Calculated properties

Task: estimate the DFT-r2SCAN result for ZrGe (Cmcm).
Answer: atomic volume 18.8 Å³/atom

Task: estimate the DFT-HSE06 result for RbSnBr2Cl (Pnma, No. 62).
Answer: atomic volume 36.0 Å³/atom

Task: estimate the DFT-r2SCAN result for HfZrO4 (Cmmm).
Answer: atomic volume 12.7 Å³/atom

Task: estimate the DFT-r2SCAN result for PaNiRhGa2 (P4/nmm, No. 129).
Answer: atomic volume 16.6 Å³/atom

Q: What does r²SCAN+U give for MnO2 (Fd-3m, No. 227)?
A: The atomic volume is 10.9 Å³/atom.
In experiments on MnO2 (P42/mnm), the volume is 9.25 Å³/atom (diffraction).

Q: What does r²SCAN+rVV10 give for GaMo3Te3 (P63/m)?
A: The atomic volume is 24.1 Å³/atom.

Task: estimate the DFT-HSE06 result for Ga24NbB7N32 (P1).
Answer: atomic volume 10.5 Å³/atom

Q: What does DFT-r2SCAN give for Pt2CuAl (P4/mmm, No. 123)?
A: The atomic volume is 13.8 Å³/atom.

Q: What does DFT-r2SCAN give for Li8HfO6 (R-3, No. 148)?
A: The atomic volume is 8.8 Å³/atom.

Q: What does DFT-r2SCAN give for Pr5In2As4 (I4/mmm, No. 139)?
A: The atomic volume is 28.2 Å³/atom.

Task: estimate the DFT-r2SCAN result for Cs12Ag5BiCuTa5Te24 (F222).
Answer: atomic volume 42.2 Å³/atom

Q: What does DFT-r2SCAN give for Mg3Cu3Ga8 (Immm, No. 71)?
A: The atomic volume is 16.3 Å³/atom.

Task: estimate the DFT-r2SCAN result for Ca3Y2Ge5 (Cmcm, No. 63).
Answer: atomic volume 23.7 Å³/atom

Q: What does r²SCAN+rVV10 give for Sn2SbTe (R-3m, No. 166)?
A: The atomic volume is 31.0 Å³/atom.

Task: estimate the DFT-r2SCAN result for OsAsP (Pmn21, No. 31).
Answer: atomic volume 15.9 Å³/atom

Task: estimate the r²SCAN+U result for Sr3MnTi4O12 (P42/nmc, No. 137).
Answer: atomic volume 11.6 Å³/atom